Benchmark for AgCrS2 (R3m)

Lattice constant c: calculated: r²SCAN 20.36 Å; PBE 20.35 Å; PBEsol 19.99 Å | lab: 20.53 Å (diffraction)
Curie-Weiss temperature: calculated: r²SCAN 114 K | lab: -55 K
Lattice constant a: calculated: PBE 3.542 Å; r²SCAN 3.528 Å; PBEsol 3.475 Å | lab: 3.488 Å (4 K, diffraction)